Simulation summary

At the r²SCAN level, the (010) facet of WGeSi (Cm) (6.9 Å thick film) shows a work function φ of 4.4 eV.
According to LDA, IrCoCuAl₃ (P4mm) has an electronic density of states near the Fermi level (within about 0.4 eV) of 0.329 states/eV per atom and a largest single-site spin moment (m_max) of 0.000 μ_B.
At the r2SCAN+D3(BJ)-ATM level, Bi_Se (next to 3 Hf) in Hf₂ZrSe₆ (C2/m) (1 out of 36) (remark: doubtful: the moment doesn't fit the electron count, so bands are partly filled on this k-mesh) shows a net magnetic moment of the simulation cell (spin only) of 0.556 μ_B and a largest single-site spin moment (m_max) of 0.154 μ_B.
At the PBE level, the (10-10) facet of hexagonal gallium mononitride (5.6 Å thick film) shows a conduction band minimum below the vacuum level of 3.9 eV. As measured, the (10-10) surface of GaN (P63mc) has an electron affinity of 4.06 eV ((10-10) face, scanning tunnelling spectroscopy in vacuum).
According to HSE06, the (11-20) surface of V2MnCoSb2 (R3m) (8.3 Å film) (remark: doubtful) has a calculated E_gap of 0.6 eV.
At the PBE level, the (11-20) facet of Ga₃Al₂Sb₅ (R3m) (8.7 Å thick film) shows a conduction band minimum below the vacuum level of 4.0 eV.
According to WC, a (11-20) slab of zirconium boride (ZrB₂) (with a thickness of about 8 Å) has a work function φ of 3.8 eV.
At the PBE+D3(BJ) level, a 2D sheet of 1T-PtSSe (4 monolayers) shows an energy of cleavage of 0.7 J/m².